Simulation summary

Compound & Space group & Case & Method & Remark & Result & measured \\
\hline
lithium hexafluorotantalate (LiTaF6) & R-3 & - & DFT (PBEsol) & - & lowest zone-centre optic mode frequency (negative when imaginary) 21.38 cm^-1 & - \\
strontium (Sr) & Fm-3m & - & SevenNet-l3i5 (machine-learned potential) & - & isotropic shear modulus μ (Hill approximation) 6.76 GPa; E_Hill 16.56 GPa; elastic constant C11 14.24 GPa; elastic constant C12 7.95 GPa; elastic constant C44 11.21 GPa; VRH Poisson's ratio 0.225 & shear modulus = 6.03 GPa, Young's modulus = 15.69 GPa (fcc), C11 = 17 GPa (from measured phonon spectra), C12 = 12.04 GPa (from measured phonon spectra), C44 = 9.9 GPa (from measured phonon spectra), Poisson's ratio = 0.28 (fcc, polycrystal, derived from measured elastic moduli) \\
platinum monogermanide (PtGe) & P6_3/mmc & keeping the PtSn lattice & DFT-LDA & without LO-TO splitting & highest-frequency Γ mode without LO–TO splitting 169 cm^-1 & - \\
NaCl-type strontium telluride & - & - & DFT (PBEsol) & - & mean atomic volume 36.0 Å^3/atom & - \\
delafossite copper aluminum oxide & R-3m & - & PET-OMat-S (machine-learned potential) & - & κl,avg (300 K) 47.20 W m-1 K-1; in-plane (⊥ c) lattice thermal conductivity at 300 K 41.35 W m-1 K-1; lattice thermal conductivity in the c direction at 300 K 58.89 W m-1 K-1; average κL at 300 K (isotopically pure) 47.77 W m-1 K-1 & thermal conductivity = 3.5 W/(m K) (delafossite, 298 K) \\
TiZrC2 & I4_1/amd & - & r2SCAN meta-GGA & without LO-TO splitting & highest-frequency Γ mode without LO–TO splitting 614 cm^-1 & - \\
CaF2-type nickel disilicide & - & -2.25% [001] uniaxial strain, lateral dimensions fixed & PET-OMat-S (machine-learned potential) & - & E_strained − E_unstrained 3.752 meV per atom; uniaxial normal stress (compression negative) -4.042 GPa & - \\
CdZn2S3 & I-4m2 & - & PBE0@PBE & - & theoretical min. direct gap 3.479 eV & - \\